Computed values

Compound & Space group & Case & Theory & Result & observed \\
\hline
InScAl4N6 & Cm & - & DFT-PBEsol & formation energy -1.25 eV atom⁻¹ & - \\
wurtzite cuprous chloride & P63mc & +2% uniaxial strain along [1-100], other dimensions held & PET-OMat-S+D3(BJ) (machine-learned potential) & lowest Γ-point phonon frequency excluding acoustic modes (imaginary reported as negative) 31.38 cm-1 & - \\
BiNbSe4 & P-6m2 & - & SCAN & near-Fermi-level density of states (DOS, window half-width ≈ 0.2 eV) 0.804 states/eV per atom & - \\
Al2In5N7 & C2 & +0.8% biaxial strain in the (001) plane & DFT-PBEsol & average volume per atom 14.0 A^3/atom & - \\
La2RuAlO6 & I4/m & -0.5% biaxial strain in the (001) plane & DFT (LDA) & near-Fermi-level density of states (DOS, window half-width ≈ 0.2 eV) 0.464 states/eV per atom; DOS spin polarization near E_F -69.71 %; largest single-site spin moment (m_max) 0.692 μB & - \\
CoFePtNi & Pmmm & - & DFT-PBE & magnetic moment 1.43 μB/atom & Fe0.25Co0.25Ni0.25Pt0.25 (alloy, Fm-3m): saturation moment per atom = 1.464 μB (magnetization isotherm at 50 K) \\
YGe & Cmcm & on the lattice of ScGe & DFT-PBE & mean NN distance 2.670 Å; avg. NN distance at the Y site (7 neighbors) 2.877 Å & - \\
Sn2S3Se & Ima2 & +2% biaxial strain in the (001) plane & DFT-PBEsol & electron effective mass 0.39 m₀ & - \\
As3Ga3InP & Pm & -0.75% uniaxial strain along [010] & DFT-PBEsol & energy relative to the unstrained structure 0.463 meV per atom; longitudinal stress in uniaxial tension (+) or compression (−) -0.785 GPa & - \\
beta-gallium(III) nitride & - & - & GFN1-xTB (tight binding) & compression modulus 97 GPa & GaN (hexagonal, P63mc): bulk modulus = 188 GPa \\
yttria & P-3m1 & on the lattice of La2O3 & DFT-PBE & elastic stiffness c11 105.7 GPa; elastic stiffness c12 29.59 GPa; elastic stiffness c13 23.75 GPa; elastic stiffness c33 99.48 GPa; elastic stiffness c44 20.93 GPa & - \\
Cd2SeTe & P3m1 & - & DFT (LDA) & elastic stiffness c44 12.22 GPa; Poisson's ratio (Hill) 0.372; polycrystalline longitudinal elastic wave velocity v_l 3.433 km s⁻¹; transverse sound velocity v_t of the polycrystalline aggregate 1.551 km s⁻¹; Debye temperature from elastic constants 167.4 K & - \\